PET-MAD-S 1.6 (machine-learned potential) gives rhombohedral AuInSe2 [R3m] an average volume per atom of 22.8 Å³/atom.
r2SCAN-L predicts that monoclinic MgCdHgZnTe4 [Pm] has an average volume per atom of 33.3 Å³/atom.
MACE-MPA-0 (machine-learned potential) predicts that Ca4LaB3O10 [Cm] (at 10 GPa) has an average volume per atom of 12.1 Å³/atom. In the lab, Ca4LaB3O10 (Cm) at ambient pressure shows a volume of 13.01 Å³/atom (diffraction).
HSE gives orthorhombic MgAgAsO4 [Cmcm] an average volume per atom of 12.2 Å³/atom.
GGA-PBEsol gives tetragonal Fe5MoGe2 [P-4m2] an average volume per atom of 12.1 Å³/atom.
GGA-PBEsol predicts that cubic Ba2NiSbO6 [Fm-3m] has an average volume per atom of 12.7 Å³/atom.
HSE predicts that hexagonal ScPtGa [P63/mmc] has an average volume per atom of 17.1 Å³/atom.
PET-OMAD-S (machine-learned potential) predicts that rhombohedral germanium telluride (uniaxial [11-20] strain of +1%) has an average volume per atom of 26.2 Å³/atom. Experimentally, unstrained GeTe (Fm-3m) has a volume of 27.27 Å³/atom (diffraction).
r2SCAN+D3(BJ) gives trigonal Cs6OSe2 [P-3m1] an average volume per atom of 37.7 Å³/atom.
HISS gives tetragonal Ti2VNi [P4/mmm] an average volume per atom of 13.9 Å³/atom.
MS2 gives orthorhombic ordered Hg0.5Mg0.5Se [Pmc21] ((001) plane strained biaxially by +3.6%) an average volume per atom of 28.7 Å³/atom.
GFN1-xTB (tight binding) predicts that tetragonal InGa2AlP4 [I-42m] has an average volume per atom of 22.8 Å³/atom.
AM05 gives BePbSb2 [I-42d] (-1% biaxial strain in the (100) plane) an average volume per atom of 28.7 Å³/atom.
SCAN+rVV10 predicts that tetragonal Ba4MgSn [P4/mmm] has an average volume per atom of 47.3 Å³/atom.
r²SCAN predicts that tetragonal Pt2AuZn3 [P4/mmm] (P = 4.5 GPa) has an average volume per atom of 14.3 Å³/atom.
PET-MAD-S 1.6 (machine-learned potential) predicts that TaSbAs [P1] has an average volume per atom of 20.4 Å³/atom.
r2SCAN-L predicts that beta-molybdenum diboride (P = 10 GPa) has an average volume per atom of 8.9 Å³/atom. When MoB2 (P6/mmm) at ambient pressure is measured, the volume is 8.14 Å³/atom (diffraction).
r²SCAN gives hexagonal Sc3Pd2Ga3Si [P-62m] an average volume per atom of 17.3 Å³/atom.
GGA-PBEsol predicts that Mo6RuCu [Pm-3] has an average volume per atom of 14.7 Å³/atom.
HSE gives trigonal In2GaTe2Se [P-3m1] ((11-20) plane strained biaxially by +3%) an average volume per atom of 27.6 Å³/atom.
r²SCAN predicts that cubic Ga4N3P [P-43m] has an average volume per atom of 13.4 Å³/atom.
PBE0 predicts that chalcopyrite CdGeP2 [I-42d] (+1% biaxial strain in the (001) plane) has an average volume per atom of 22.6 Å³/atom. Measurements on unstrained CdGeP2 (I-42d) find a volume of 22.15 Å³/atom (diffraction).
r²SCAN predicts that In2NAs [P-4m2] (-0.8% biaxial strain in the (001) plane) has an average volume per atom of 21.2 Å³/atom.
GGA-PBEsol predicts that monoclinic AgSbS [C2/m] has an average volume per atom of 22.7 Å³/atom.
r2SCAN+SOC gives RuCoNi2Si8 [P4/mmm] an average volume per atom of 13.3 Å³/atom.
r²SCAN predicts that tetragonal MgAg2SiTe4 [I-42m] has an average volume per atom of 31.3 Å³/atom.
GGA-PBEsol gives tetragonal PtZn2Cu4 [I4/mmm] an average volume per atom of 13.7 Å³/atom.
r2SCAN+rVV10 gives trigonal Nb3Co2Cu [P-3m1] (uniaxial [11-20] strain of +1%) an average volume per atom of 14.1 Å³/atom.
GGA-PBEsol predicts that trigonal Ba3P2O2Se6 [P-3m1] ((0001) plane strained biaxially by +0.75%) has an average volume per atom of 27.0 Å³/atom.
PET-OMAD-S (machine-learned potential) predicts that tetragonal Ag2CuTaTe4 [P-42m] has an average volume per atom of 29.3 Å³/atom.
r²SCAN predicts that Mg2Cd2HgSeTe4 [Cm] (-3% biaxial strain in the (010) plane) has an average volume per atom of 32.3 Å³/atom.
GGA-PBEsol gives cubic calcium fluoride [Fm-3m] ((110) plane strained biaxially by +2%) an average volume per atom of 13.6 Å³/atom. Experimentally, unstrained CaF2 (Fm-3m) has a volume of 13.59 Å³/atom (diffraction).